First-principles data

t-ZrO2, (100) slab, t_film = 7.2 Å by HSE06@PBE → calculated smallest direct gap 5.414 eV; vs expt.: ZrO2 (tetragonal, P42/nmc): smallest direct gap = 5.87 eV (film, nanostructure, 5 nm layers in Al2O3 nanolaminate, Al2O3 absorption subtracted, optical transmission and reflection)
SC16 GaAs, (110) slab, t_film = 7.3 Å by HSE06 (remark: doubtful: the cells may differ in a second way, such as a distortion that only some of them made, so their differences needn't come from the stated change) → calculated smallest direct gap 1.226 eV; vs expt.: bulk GaAs (F-43m): band gap = 1.4 eV (300 K)
InGaO3 (R-3) by HSE06@PBE → calculated smallest direct gap 3.536 eV; vs expt.: InGaO3 (β-Ga2O3 type, C2/m): band gap = 3.3 eV (approximate)
wurtzite AlN (P63mc), (11-20) surface, 6.3 Å film by HSE06@PBE → calculated smallest direct gap 4.021 eV; vs expt.: bulk AlN (wurtzite, P63mc): band gap = 6.2 eV (300 K, direct)
hexagonal CdTe, (10-10) slab, t_film = 8.1 Å by HSE06@PBE → calculated smallest direct gap 2.017 eV; vs expt.: CdTe (P63mc): band gap = 1.47 eV (film, UV-Vis absorption)
Ge2SbAlSe5 (P3m1) by WC → calculated smallest direct gap 0.532 eV
ZrSnS2Se2 (P2/m), atomically thin sheet, 1-layer-thick film by r2SCAN+rVV10 → calculated smallest direct gap 1.065 eV
GeSi5 (P3m1) by HSE06@PBE → calculated smallest direct gap 2.012 eV
InI (Cmcm), (100) slab, t_film = 4.7 Å by PBE0@PBE → calculated smallest direct gap 3.368 eV
ordered HgSe0.8Te0.2 (I-4m2), (100) slab, t_film = 8.8 Å by HSE06 → calculated smallest direct gap 1.190 eV
SnPbSTe (Cm), (010) surface, 8.8 Å film by r2SCAN → calculated smallest direct gap 1.313 eV
SrMgSeTe (R3m) by AM05 → calculated smallest direct gap 1.921 eV
Ag2O, (111) surface slab, roughly 8 Å in thickness, outermost O sites occupied by S by HSE06@PBE → calculated smallest direct gap 2.133 eV
GeSiN2O (Cc), (010) slab, t_film = 8.5 Å by PBE0@PBE → calculated smallest direct gap 4.564 eV
HfZrSn2S8 (Pm), atomically thin sheet, 2-layer stack by HSE06@PBE → calculated smallest direct gap 2.553 eV
B3 AlAs by PBE0@PBE → calculated smallest direct gap 3.182 eV; vs expt.: smallest direct gap = 3.1 eV (0 K, at zone centre)